Volume, by material and method

orthorhombic Pb3O4
- calculated, DFT-PBEsol: 18.55 Å³/atom
- calculated, r2SCAN+rVV10: 18.08 Å³/atom
- measured: 18.21 Å³/atom (240 K, diffraction)
- measured: 18.19 Å³/atom (180 K, diffraction)

fluorite-type CoSi2 (Fm-3m)
- calculated, HSEsol: 12.16 Å³/atom
- calculated, DFT (r2SCAN): 12.51 Å³/atom
- calculated, PBE+D3: 12.43 Å³/atom
- calculated, SOGGA11: 13.09 Å³/atom
- calculated, PBE0: 12.36 Å³/atom
- calculated, MACE-MPA-0 (machine-learned potential): 12.97 Å³/atom
- calculated, DFT-PBEsol: 12.49 Å³/atom
- calculated, hybrid DFT (HSE06): 12.38 Å³/atom
- measured: 12.87 Å³/atom (diffraction)

BiAuCl6 (P-1)
- calculated, r2SCAN+rVV10: 26.44 Å³/atom
- measured: 27.10 Å³/atom (diffraction)

C4H12Cl4Se2Te (P21/c)
- calculated, r2SCAN+rVV10: 14 Å³/atom
- measured: 14.16 Å³/atom (100 K, diffraction)